Computed values

According to r2SCAN, wurtzite AlAs in P63mc (on the lattice of GaAs) has a calculated minimum vertical band gap of 2.340 eV. Experiment gives unstrained AlAs (F-43m) a smallest direct gap of 3.02 eV (at room temperature).
At the HSE06@PBE level, YLaAl2O6 in R3 shows a calculated minimum vertical band gap of 5.976 eV.